formula, symmetry, method, result, experimental value
rhombohedral lanthanum aluminum oxide, -, DFT-HSE06, calculated band gap 5.54 eV, "band gap = 5.6 eV (single crystal, optical measurement)"
tetragonal lead titanium oxide, #99, PBE0, calculated smallest direct gap 4.274 eV, -